First-principles data

Calculations on Ga<sub>4</sub>In<sub>4</sub>SSe<sub>7</sub> in Pm, monoclinic (uniaxial strain ε = -1.2% along [010]) with r2SCAN+rVV10 yield a calculated direct band gap of 1.008 eV.
With PET-OMat-S (machine-learned potential), we obtain for GeSi<sub>2</sub>O<sub>6</sub> in C2, monoclinic ((001) biaxial strain, ε<sub>∥</sub> = +3%, ε<sub>⊥</sub> = 0) an elastic strain energy of 6.931 meV atom⁻¹ and an average of the two in-plane principal stresses (tension taken as positive) of 2.521 GPa.
Calculations on HgMn3Te4 in P-3m1 (spins ferromagnetic) with GGA-PBE yield a heat of formation of -0.09 eV per atom.
Calculations on ZrSSe in P3m1, trigonal (uniaxial strain ε = -1.2% along [11-20]) with PBE+D3(BJ) yield a lowest zone-center optical phonon frequency (negative if imaginary) of 114.0 cm⁻¹.
With PET-OMat-S (machine-learned potential), we obtain for β′-RuTa a bulk modulus B of 246 GPa.
With GGA-PBEsol, we obtain for Al<sub>2</sub>NP in P3m1, trigonal (+1% equibiaxial strain in (0001)) a volume of 15.2 Å³ per atom.
With GGA-PBEsol, we obtain for TiTaNiAl9 in Fmm2 (on the lattice of TiTaNbAl9) a DOS within ~0.4 eV of E<sub>F</sub> of 0.510 states/eV per atom.
Calculations on W in Im-3m (-0.75% biaxial strain in the (110) plane) with GGA-PBE yield a volumetric mass density of 19.11 g/cc, an average nearest-neighbor distance of 2.736 angstrom, a smallest first-neighbour distance of tungsten of 2.736 angstrom, a distance from tungsten to the furthest atom in its first coordination sphere of 2.761 angstrom and an out-of-plane strain normal to (110) of 0.633 %. When unstrained W (bcc, Im-3m) is measured, the density is 19.25 g/cm³ (293 K, X-ray diffraction).
With GGA-PBEsol, we obtain for Pb<sub>4</sub>Pt in P4/nbm, tetragonal (at 6 GPa) a volume of 24.5 Å³ per atom. Experiment gives Pb4Pt (P4/nbm) at ambient pressure a volume of 26.55 Å³/atom (diffraction).
Calculations on B<sub>4</sub>SbAs<sub>3</sub> in P-43m, cubic with GFN1-xTB (tight binding) yield a volume of 13.8 Å³ per atom.
With PET-OMat-S (machine-learned potential), we obtain for NbTa<sub>2</sub>Si<sub>6</sub> in C222, orthorhombic (-1.6% equibiaxial strain in (100)) a volume of 14.4 Å³ per atom.
Calculations on CsCl-type RhIn in Pm-3m with vdW-DF-C09 yield a DOS within ~0.2 eV of E<sub>F</sub> of 0.566 states/eV per atom.
With GGA-PBEsol, we obtain for PtIr in R-3m, rhombohedral a DOS within ~0.2 eV of E<sub>F</sub> of 1.315 states/eV per atom and a mean carrier speed at the Fermi energy of 4.877 10⁵ m/s.
With GGA-PBE, we obtain for VTi<sub>3</sub>O<sub>8</sub> in P2/m, monoclinic a volume of 10.5 Å³ per atom.
Calculations on ZnCdSe<sub>2</sub> in R3m, rhombohedral with GGA-PBEsol yield a lowest zone-center optical phonon frequency (negative if imaginary) of 40.73 cm⁻¹.
Calculations on CdAu<sub>3</sub> in Fm-3m, cubic with GGA-PBEsol (remark: doubtful) yield a mean carrier speed at the Fermi energy of 13.96 10⁵ m/s.